First-principles data

Calculations on CsRhS2 (R-3m, #166) with PBEsol (remark: doubtful) yield a static ε_r of 14.0. Calculations on HgTa2O6 (P42/mnm) with PBEsol yield a static ε_r of 39.1. With PBEsol, we obtain for ordered Ga0.5Al0.5P0.5As0.5 (Pmm2, #25) a static ε_r of 12.5. With PBEsol, we obtain for CsMg3CdAs3 (Pmm2, #25) (remark: doubtful) a static ε_r of 15.7. With PBEsol, we obtain for Rb6H4ClF (C2/m, #12) a static ε_r of 8.9. Calculations on KScS2 (P6_3/mmc, #194) with LDA yield a static ε_r of 14.0. With PBEsol, we obtain for CuCd2ScTe4 (I-42m, #121) a static ε_r of 12.6. With PBEsol, we obtain for CsLi2Cl3 (P-4m2) a static ε_r of 6.0. With PBEsol, we obtain for YAuO2 (P6_3/mmc, #194) (+3% strain applied along the [11-20] axis) a static ε_r of 12.4. Calculations on ordered NaIn0.5Ga0.5Se2 (I-4, #82) with PBEsol yield a static ε_r of 9.1. With PBEsol, we obtain for 2H-LiTaSe2 a static ε_r of 15.7. With PBEsol, we obtain for SrCaOsH6 (F-43m, #216) a static ε_r of 11.3. With PBEsol, we obtain for LuSF (R-3m) (+3.38% shear strain between [0001] and [11-20]) a static ε_r of 15.0. With r2SCAN, we obtain for BaMg2Si2O7 (C2/c, #15) (+2% strain applied along the [100] axis) a static ε_r of 9.5. In the lab, B2O3 (amorphous) shows a static permittivity of 3.2 (trace sodium oxide impurity). With PBEsol, we obtain for β-B2O3 (Cmc2_1, #36) a static ε_r of 6.2. With PBEsol, we obtain for CdSeO4 (Pmn2_1, #31) (same cell size and shape as CdSO4) a static ε_r of 8.9. With PBEsol, we obtain for Sr2Ti2SnO8 (C2/m) a static ε_r of 41.2. Calculations on LiZrRhSn (F-43m, #216) with PBEsol yield a static ε_r of 28.7. Calculations on Cs4Au2PSb (Amm2) with PBEsol (remark: doubtful) yield a static ε_r of 14.3. With PBEsol, we obtain for ordered Ge0.5Si0.5O2 (C222_1, #20) (+1.5% equibiaxial strain in (010), other strain components zero) a static ε_r of 4.7. Calculations on Cs2YBiS4 (P2/m, #10) with PBEsol yield a static ε_r of 19.9. With PBEsol, we obtain for K4ThO4 (C2/m, #12) a static ε_r of 10.0. Calculations on Cs4WO5 (I4, #79) with PBEsol yield a static ε_r of 10.0. Experiment gives unstrained Li3N (P6/mmm) a static permittivity of 6 (along c, infrared reflectivity). Calculations on α-Li3N (+2% equibiaxial strain in (0001), other strain components zero) with AM05 (remark: doubtful) yield a static ε_r of 11.9. With PBEsol, we obtain for AuBiO2 (P6_3/mmc, #194) a static ε_r of 43.8. With PBEsol, we obtain for ZrGeO4 (Cmmm, #65) a static ε_r of 24.4. Calculations on ordered GaP0.5As0.5 (Cm, #8) (+3% equibiaxial strain in (010), other strain components zero) with r2SCAN (remark: doubtful) yield a static ε_r of 13.5. With PBEsol, we obtain for ordered Mg0.5Zn0.5S (P-4m2, #115) (+0.75% isotropic strain within the (001) plane) a static ε_r of 8.0. Calculations on SrAsP2 (P-1) with PBEsol (remark: doubtful) yield a static ε_r of 17.3. With PBEsol, we obtain for ordered Ge0.5Si2.5N4 (F-43m, #216) a static ε_r of 12.5. Calculations on ordered Sc0.5Ga0.5N (P3m1, #156) (at 6 GPa) with PBEsol yield a static ε_r of 12.4. In the lab, unstrained Hf0.5Ti0.5O2 (phase not stated) shows a static permittivity of 34.6 (ceramic, furnace-cooled (low) form). With PBEsol, we obtain for ordered Hf0.5Ti0.5O2 (P-42_1m, #113) (-0.8% isotropic strain within the (001) plane) a static ε_r of 97.3.